Ti₂Sn₂Te₃SSe₄ [P1], +3.6% shear strain between [010] and [001] | DFT-HSE06 | mean nearest-neighbor separation 2.441 Å | shortest bond length from S to its first coordination sphere 2.263 Å | distance from S to its farthest first-shell neighbor 2.428 Å
Zn₂HfO₄ [Fd3̄m] | DFT-PBEsol | ν_VRH 0.374 | longitudinal sound velocity v_l (polycrystalline) 5.543 km s⁻¹ | transverse elastic wave velocity in the polycrystal 2.488 km s⁻¹ | Debye temperature from elastic constants 369.6 K
Ga₄CN₂O [I4̄2m], on the lattice of Al4CN2O | sX-LDA | computed E_g^dir 3.060 eV
defect stannite CdIn₂Te₄ | DFT-r2SCAN | computed electronic band gap 1.0 eV [experiment: CdIn2Te4 (I-4): band gap = 1.2 eV (295 K, photocurrent spectroscopy)]
BaMgBiH [P3m1] | r²SCAN-L | heat of formation -0.8 eV per atom
MgAu₂ZnGa [P3m1] | optB88-vdW (remark: doubtful: it includes the strain energy of another functional's geometry) | heat of formation -0.4 eV per atom
Hf₂GaSb₃ [P4̄m2], on the lattice of Hf2SnSb3 | r²SCAN+SOC | density of electronic states g(E) within roughly 0.2 eV on either side of the Fermi level 0.405 states/eV per atom
Au₂AgPd₂Sn [P4̄m2] | DFT-HSE06 | cell volume per atom 20 Å3/atom
Cs2MoBr5 [P4/mmm] | vdW-DF2 (remark: not the ground state) | heat of formation -1.5 eV per atom
V₄CrFe [P4/mmm] | BEEF-vdW | cell volume per atom 12 Å3/atom
V₄FeMo₃ [Fmmm] | DFT-PBEsol | bulk modulus B_0 243 GPa
Ba₂Bi₂O₅ [Ima2] | DFT-HSE06 | heat of formation -1.8 eV per atom
TiIrAl₅ [P4/mmm] | DFT-HSE06 | single-crystal elastic constant C33 237.4 GPa | single-crystal elastic constant C44 68.13 GPa | ν_VRH 0.265 | longitudinal sound velocity v_l (polycrystalline) 6.370 km s⁻¹ | transverse elastic wave velocity in the polycrystal 3.602 km s⁻¹ | Debye temperature from elastic constants 472.1 K
Ti₃AlC [Pm3̄m], -1.2% biaxial strain in the (001) plane | HSE03 | computed electronic band gap 0.0 eV
Hf₄ZrCu [P4/mmm] | DFT-HSE06 (remark: doubtful: it includes the strain energy of another functional's geometry) | heat of formation 0.0 eV per atom
AlRhF₆ [R3̄], +1.5% uniaxial strain along [1-100] | MACE-MPA-0+D3(BJ) (machine-learned potential) | cell volume per atom 12 Å3/atom
HgIn₂SnI₄ [C2/m] | DFT-PBEsol | bulk modulus B_0 20 GPa
InP [I4/m], at 0.5 GPa | DFT-PBEsol | length of lattice vector a 10.19 Å | unit cell dimension c 3.238 Å | density 5.765 g/cc | mean nearest-neighbor separation 2.564 Å | shortest bond length from In to its first coordination sphere 2.880 Å | distance from In to its farthest first-shell neighbor 3.238 Å [experiment: InP (F-43m) at ambient pressure: density = 4.78 g/cm³ (single crystal, 298 K)]
ZnO [P3m1], -1.2% biaxial strain in the (0001) plane | DFT-HSE06 | cell volume per atom 12 Å3/atom [experiment: unstrained ZnO (P63mc): volume = 11.90 Å³/atom (293 K, diffraction)]
Ti4AuSiN2 [P-6m2] | PET-OMat-S (machine-learned potential) | lowest ω_opt(Γ) (< 0 if imaginary) 79.11 cm⁻¹
Rb3KS2 [P-4m2] | WC | heat of formation -1.2 eV per atom
ZrGa2 [P6/mmm], +4.5% shear strain between [0001] and [11-20] | DFT-r2SCAN | lowest ω_opt(Γ) (< 0 if imaginary) 20.89 cm⁻¹
RbNaSc₂S₄ [P6̄m2] | PET-OMAD-S (machine-learned potential) | bulk modulus B_0 52 GPa
NbSi2C3 [I-4m2] | DFT-PBEsol | product of resistivity and electron mean free path in the ab plane 12.28 10⁻¹⁶ Ω m² | ρ_0 × λ (∥ c) 28.92 10⁻¹⁶ Ω m² | ν_VRH 0.333 | longitudinal sound velocity v_l (polycrystalline) 8.370 km s⁻¹ | transverse elastic wave velocity in the polycrystal 4.186 km s⁻¹ | Debye temperature from elastic constants 618.1 K
TaAgGe2 [P4/nmm] | DFT-PBEsol | bulk modulus B_0 148 GPa
PbZrO₃ [R3̄c] | DFT-r2SCAN | cell volume per atom 14 Å3/atom [experiment: PbZrO3 (Pbam): volume = 14.27 Å³/atom (100 K, diffraction)]
CsPbI₃ [Cmcm] | DFT-r2SCAN | heat of formation -1.3 eV per atom [experiment: CsPbI3 (Pnma): formation enthalpy = -538.9 kJ/mol, or -1.117 eV/atom (solution calorimetry in DMSO)]
AgInTe₂ [R3m] | DFT-PBEsol | cell volume per atom 33 Å3/atom [experiment: AgInTe2 (I-42d): volume = 33.02 Å³/atom (diffraction)]
MgCd₂HgS₄ [Pm], +2.4% uniaxial strain along [001] | DFT-r2SCAN | length of lattice vector a 6.684 Å | lattice parameter b 4.096 Å | unit cell dimension c 7.308 Å | density 4.798 g/cc | mean nearest-neighbor separation 2.506 Å | shortest bond length from Mg to its first coordination sphere 2.454 Å
BaMnZnF6 [P312] | LDA+U | cell volume per atom 15 Å3/atom
Tl₃BO₃ [P6₃/m] | DFT (LDA) | heat of formation -1.4 eV per atom
BaMnSO [P2₁/m] | AM05 | highest spin magnetic moment among all atomic sites 3.746 μ_B